Calculated properties

Ga₂AgCuSe₄ (space group I4̄, tetragonal), lead replacing copper, 1 in 4 by DFT (r2SCAN) -> substitution energy 1.5 eV
ScInAl2O6 (space group Imm2) by SevenNet-l3i5 (machine-learned potential) -> highest zone-centre vibration of the computed cell 712.2 cm⁻¹
M'-LuTaO4 (space group P2/c) by SevenNet-l3i5 (machine-learned potential) -> energy of formation -3.3 eV/atom
TaAsP (space group C2/m, monoclinic) by DFT (PBE) (remark: doubtful: it includes the strain energy of another functional's geometry) -> energy of formation -0.6 eV/atom
nickel trialuminide(010) (space group C2/m, monoclinic), 6.9 Å film by PET-OMat-S (machine-learned potential) -> surface energy 1.1 J/m2
Ga2TeSe (space group P-3m1), sheet, 4 layers by HSE06@PBE -> calculated smallest direct gap 1.335 eV; vs measured: GaTe0.5Se0.5 (alloy, monoclinic, C2/m): band gap = 1.8 eV (nanostructure, photoluminescence)
Ti₄ZrN₅ (space group C2/m, monoclinic), molybdenum replacing titanium (site 2 of 2), 1 in 12 by DFT (PBEsol) -> density of states within about 0.4 eV of the Fermi level 0.400 states/eV per atom
Ni₃Co₂(001) (space group Immm, orthorhombic), 12.2 Å film by DFT (PBEsol) -> work function 4.5 eV